Simulation summary

SrB2MnO6 (space group R-3, No. 148), neutral interstitial Mn (Mn_i), periodic cell with 40 atoms; DSH (remark: doubtful); calculated max. energy gap near EF: 2.967 eV
In2Al2NP3 (space group Pmm2, No. 25), neutral N-on-P antisite (N_P) (site 1 of 2), periodic cell with 32 atoms; r2SCAN+rVV10; calculated max. energy gap near EF: 0.353 eV; calculated E_LUMO − E_HOMO: 0.353 eV
CsScS2 (space group P63/mmc, No. 194), substitutional Lu on the Sc site (Lu_Sc), substituted fraction x = 1/8; HSE06; calculated max. energy gap near EF: 2.723 eV; calculated E_LUMO − E_HOMO: 2.723 eV
chalcopyrite silver aluminum disulfide, substitutional Sb on the S site (Sb_S), substituted fraction x = 1/16; PBEsol; calculated max. energy gap near EF: 0.798 eV; calculated E_LUMO − E_HOMO: 0.105 eV; vs measured: undoped AgAlS2 (I-42d): band gap = 3.19 eV (single crystal, 300 K, thermoreflectance)
K2SrThSe4 (space group P2/m, No. 10), substitutional As on the Se site (As_Se) (next to 3 K, 2 Sr and 1 Th), substituted fraction x = 1/16; r²SCAN; calculated max. energy gap near EF: 1.157 eV; calculated E_LUMO − E_HOMO: 0.574 eV
CdZn5SSe5 (space group Cm, No. 8), neutral vacant Zn site (Va_Zn) (site 2 of 5), periodic cell with 36 atoms; PBEsol; calculated max. energy gap near EF: 1.283 eV; calculated E_LUMO − E_HOMO: 0.000 eV
La2W2O9 (space group P-1, No. 2), substitutional Gd on the La site (Gd_La) (site 1 of 2), substituted fraction x = 1/4; HSEsol; calculated max. energy gap near EF: 4.352 eV; calculated E_LUMO − E_HOMO: 4.352 eV; net μ_spin per cell: 7 Bohr magnetons; largest local spin magnetic moment μ_spin: 6.901 Bohr magnetons
BaMg2MnSe4 (space group P21/m, No. 11), neutral vacant Mn site (Va_Mn), periodic cell with 32 atoms; r²SCAN (remark: doubtful: the moment doesn't fit the electron count, so bands are partly filled on this k-mesh); calculated max. energy gap near EF: 1.294 eV; calculated E_LUMO − E_HOMO: 0.000 eV